V5Ga2C3 in R-3m by r²SCAN → volume 11 Å³/atom
SrFeC in P4/nmm by r2SCAN+rVV10 → volume 18 Å³/atom
Sn2WO5 in P2_1/c by r2SCAN+rVV10 → volume 16 Å³/atom
BaSi(PO4)2 in C2/m by r²SCAN → volume 12 Å³/atom
RuSi0.733Sc0.267 in Pm-3m, substitutionally disordered alloy by r²SCAN → volume 13 Å³/atom
AlSb0.491P0.509 in F-43m, substitutionally disordered alloy by r2SCAN+rVV10 → volume 24 Å³/atom
Ba1.8Sr0.2CuO3 in Immm, substitutionally disordered alloy by r²SCAN → volume 17 Å³/atom
CaV4O6 in Cmcm by r²SCAN → volume 10 Å³/atom
Al0.492Pt0.508 in Fm-3m, random alloy by r²SCAN → volume 15 Å³/atom
chromium dioxide (CrO2) in Pnma by r2SCAN+U → volume 10 Å³/atom [experimental value: CrO2 (P42/mnm): volume 9.50 Å³/atom (diffraction)]
Ta2GaC in R3m by r²SCAN → volume 14 Å³/atom
TiNiSb in F-43m by r²SCAN → volume 17 Å³/atom [experimental value: volume 16.87 Å³/atom (diffraction)]
TiO1.938Se0.062 in Pbca, random alloy by r²SCAN → volume 11 Å³/atom
Zr2TaS6 in C2/m by r2SCAN+rVV10 → volume 22 Å³/atom
Ti0.367Zr0.633S3 in P2_1/m, substitutionally disordered alloy by r2SCAN+rVV10 → volume 20 Å³/atom
CaAl2Si2-type BaMg2As2 in P-3m1 by r2SCAN+rVV10 → volume 27 Å³/atom
TaSeS in R3m by r2SCAN+rVV10 → volume 21 Å³/atom
TaIr0.75Co2.25 in Pm-3m, substitutionally disordered alloy by r²SCAN → volume 13 Å³/atom
Ga3AlN4 in Cm by r²SCAN → volume 11 Å³/atom
C16H16ClNO4 in Cc by r2SCAN+rVV10 → volume 10 Å³/atom
Nb3Te0.25Au0.75 in Pm-3n, substitutionally disordered alloy by r²SCAN → volume 18 Å³/atom
C10H8CdCl2N2 in Pban by r2SCAN+rVV10 → volume 11 Å³/atom [experimental value: volume 11.63 Å³/atom (293 K, diffraction)]
ZrSiS0.25Se0.75 in P4/nmm, random alloy by r²SCAN → volume 18 Å³/atom
ErTmGeI2 in R3m by r2SCAN+rVV10 → volume 31 Å³/atom
FeCo0.5Si0.5 in Pm-3m, random alloy by r²SCAN → volume 11 Å³/atom
CoHfCl6 in C2/c by r2SCAN+U+rVV10 → volume 24 Å³/atom
Zr1.875Rh1.125N4 in Pnma, random alloy by r²SCAN → volume 12 Å³/atom
AgPtF5 in C2/c by r²SCAN → volume 16 Å³/atom
Ba2Ag2NiO2Se2 in I4/mmm by r²SCAN → volume 20 Å³/atom
Ca4PdO6 in R-3c by r²SCAN → volume 13 Å³/atom
BaY1.5La0.5PdO5 in P4/mbm, substitutionally disordered alloy by r²SCAN → volume 14 Å³/atom
BaSi0.75Ge0.25O3 in P2_12_12_1, substitutionally disordered alloy by r²SCAN → volume 16 Å³/atom